Simulation summary

crystal	space group	system	theory	remark	calculated lowest direct band-gap energy E_dir [eV]	lab value
CdS	-	film, in (11-20) orientation,, roughly 8 Å in thickness, outermost S sites occupied by Se	HSE06@PBE	-	2.576	-
AgCuS	Cmcm	(010) surface, 6.7 Å film	HSE06	-	2.328	bulk AgCuS (room-temperature orthorhombic (beta), Cmc21): band gap = 0.9 eV (optical diffuse reflectance)
CdI2-type HfS2	-	-	HSE06@PBE	-	2.776	-
ordered InSe0.5S0.5	No. 31	(1 0 0) slab, 4.1 Å slab	PBE0@PBE	-	2.573	-
LaScAl2O6	No. 44	(1 0 0) slab, 10.6 Å slab	PBEsol	doubtful: the cells may differ in a second way, such as a distortion that only some of them made, so their differences needn't come from the stated change	3.519	-
orthorhombic CaCl2	Pnnm	(010) surface, 9.6 Å film	HSE06@PBE	-	6.781	bulk CaCl2 (Pnnm): band gap = 10.5 eV (single crystal, XPS and quantum yield)
PbSnS2	No. 11	isolated sheet, 3-layer	HSE06	doubtful: the cells may differ in a second way, such as a distortion that only some of them made, so their differences needn't come from the stated change	1.717	-
ordered Sc0.75Al0.25N	No. 12	(0 1 0) slab, 7.8 Å slab	HSEsol	-	1.664	-
MgSiO3 ilmenite	-	(10-11) slab, 7.9 Å slab	PBE	-	3.131	bulk MgSiO3 (enstatite, Pbca): band gap = 8.8 eV (300 K, normal-incidence specular reflectance)
YAgTe2	No. 113	-	r2SCAN	-	1.233	-
K2HgO2	I4/mmm	(110) surface, 8.3 Å film	TPSS	-	2.483	-
In2Al3As5	Imm2	(100) surface, 6.2 Å film	PBE0@PBE	-	1.768	-
SnSSe	Cm	-	HSE06@PBE	-	1.388	-
BN	No. 187	isolated sheet, 5-layer	rev-vdW-DF2	-	4.439	BN (hexagonal (h-BN), P63/mmc): smallest direct gap = 6.4 eV (film, 300 K, photocurrent spectroscopy)
ordered Mg0.5Zn0.5Se	No. 160	(11-20) slab, 4.1 Å slab	PBE0@PBE	-	4.426	-
monoclinic AlGaO3	-	(1 0 0) slab, 10.4 Å slab	HSE06@PBE	-	4.158	AlGaO3 (alloy, R-3c): band gap = 6.45 eV (film, XPS energy-loss onset)
InAlO3	P63/mmc	(10-10) surface, 5.6 Å film	r2SCAN	-	2.132	-
β-Si3N4	-	(0001) slab, 4.4 Å slab	PBEsol+D3(BJ)	-	1.328	bulk Si3N4 (cubic spinel, Fd-3m): band gap = 4.8 eV (powder, soft X-ray absorption and emission spectroscopy)
SnGe2SeTe2	No. 156	(0 1 0) slab, 6.3 Å slab	PBE	-	0.790	-
Sb2SSeTe	No. 11	isolated sheet, 2-layer	HSE06	-	0.815	-
Sb6STe8	No. 12	isolated sheet, 1 monolayer	LDA	-	0.871	-
2H-WS2	P63/mmc	sheet, 2 layers	HSE06@PBE	-	2.380	WS2 (P63/mmc): smallest direct gap = 1.97 eV (roughly, as the A exciton's energy, at an unstated temperature, by spectroscopic ellipsometry, on exfoliated multilayer flakes)
KSbO2	C2/c	(001) surface, 4.6 Å film	PBEsol	-	2.257	-
ordered W0.5Mo0.5S1.25Te0.75	No. 8	isolated sheet, 2-layer	PBE+D3(BJ)	-	1.301	-
GaAl2As3	I-4m2	(100) surface, 6.0 Å film	HSE06@PBE	-	1.296	-
ordered AlP0.2As0.8	No. 160	(11-20) slab, 6.0 Å slab	PBEsol	-	0.286	-
tetradymite-type Bi2Se2Te	-	isolated sheet, 2-layer	r2SCAN+D3(BJ)	-	1.102	bulk Bi2Se2Te (alloy, R-3m): band gap = 0.25 eV (ARPES at 10-80 K)
rutile SnO2	P42/mnm	-	HSE06@PBE	-	2.790	band gap = 3.54 eV
defect stannite ZnIn2Se4	-	(1 0 1) slab, 15.3 Å slab	HSE06@PBE	-	1.775	ZnIn2Se4 (I-42m): band gap = 2.0 eV (film, 295 K, optical absorption)
ordered GeS0.5Se0.5	No. 26	isolated sheet, 2-layer	HSE06	-	1.883	bulk GeS0.5Se0.5 (alloy, Pnma): smallest direct gap = 1.38 eV (polarised absorption and photoreflectance)
Ta2O5	No. 59	-	r2SCAN	-	3.326	Ta2O5 (Amm2): band gap = 4.0 eV (powder, diffuse reflectance)
CaBe2As2	No. 164	(11-20) slab, 7.7 Å slab	HSE06@PBE	-	2.574	-